First-principles data

formula, space group, system, method, result, experimental value
RuCuAl2, Cmmm, "-1.5% biaxial strain in the (100) plane, other dimensions held", optB88-vdW, DOS within ~0.4 eV of EF 0.293 states/eV per atom, -
D022 tantalum trialuminide, -, +2% uniaxial strain along [001], vdW-DF-C09, mean atomic volume 16.0 Å^3/atom, "unstrained TaAl3 (I4/mmm): volume = 15.75 Å³/atom (293 K, diffraction)"
Sc2GeSb2Se7, P-3m1, -1.5% biaxial strain in the (0001) plane, DFT-LDA, average electron effective mass 0.69 m0, -
lanthanum monoselenide, No. 225, on the lattice of LaTe, PET-MAD-S 1.6 (machine-learned potential), polycrystalline longitudinal sound velocity 2.987 km s⁻¹; polycrystalline shear wave velocity 1.405 km s⁻¹; Debye temperature from elastic constants 145.9 K, "unstrained LaSe (Fm-3m): Debye temperature = 231 K (calorimetric, low-temperature specific heat)"